hexagonal Er5NiPb3 in P63/mcm by r2SCAN → formation energy per atom -0.65 eV/atom
hcp Tm(20-21) in P63/mmc by r2SCAN → work function φ 3.34 eV; vs observed: Tm (P63/mmc): work function 3.1 eV (polycrystal, experimental value quoted from Rare Earth Metals and Alloys)
trigonal CaSnTeO6 in P312 by HSE06 → calculated minimum direct band gap 4.94 eV, calculated band gap in the presence of spin-orbit coupling 4.70 eV, volumetric mass density 5.24 g cm⁻³, signed distance to the hull of all other phases (positive above) -22 meV atom⁻¹
Co8CP24 in Pmmm, no spin by r2SCAN → volumetric mass density 4.41 g cm⁻³, cohesive energy E_c 4.24 eV/atom